Calculated properties

According to LDA, CGe13Si2 (P3m1, no. 156) (+2% biaxial strain parallel to (0001)) has a calculated E_gap of 0.00 eV.

According to MACE-MPA-0 (machine-learned potential), BeMn2Se2Te (P3m1) (remark: not the ground state) has a ΔEf of -0.38 eV atom⁻¹.

According to GGA-PBEsol, GeSi7C2 (Imm2) has a maximum first-shell bond length around carbon of 2.016 Å.

According to r²SCAN, PtNi (Pmmn) has a ν_VRH of 0.355, a polycrystalline P-wave velocity of 4.554 km s⁻¹, a shear sound speed (polycrystalline) of 2.156 km s⁻¹ and an elastic Debye temperature θD of 305.4 K.

According to r²SCAN, Ag2Te3 (Fdd2, no. 43) (remark: doubtful: the gap is so narrow that the bands may be crossed or inverted) has a calculated E_gap of 0.10 eV.

According to SG4, Hg2Zn5S5Se2 (R3m) has an average electron effective mass of 0.09 m₀.

At the GGA-PBEsol level, Y5N (R-3m) (remark: without LO-TO splitting) shows a highest Γ-point phonon frequency of 386 cm^-1.

According to GGA-PBEsol, IrGa2O6 (Pnnm, no. 58) (+1% uniaxial deformation along [100]) has an atomic volume of 10.9 Å³/atom.

According to r²SCAN, Co4Ag3 (R-3m, no. 166) (+0.75% uniaxial deformation along [11-20]) has an electronic density of states near the Fermi level (within about 0.2 eV) of 0.599 states/eV per atom, a near-EF spin polarization of -58.04 %, a largest atomic spin magnetic moment of 1.996 Bohr magnetons, a strain energy of 0.370 meV per atom and a uniaxial tensile stress (negative in compression) of 1.160 GPa.

According to GAM, Mg2TiO4 (Imma) (at 4 GPa) has an atomic volume of 10.7 Å³/atom.

At the r²SCAN+rVV10 level, Fe2Sb3 (R-3c) (+0.75% biaxial strain in the (0001) plane) (remark: doubtful) shows an atomic volume of 20.8 Å³/atom.

At the r²SCAN+D3(BJ) level, C5H5Br2N (Pca21) (at 1.5 GPa) shows an atomic volume of 12.0 Å³/atom. As measured, C5H5Br2N (Pca21) at ambient pressure has a volume of 13.59 Å³/atom (293 K, diffraction).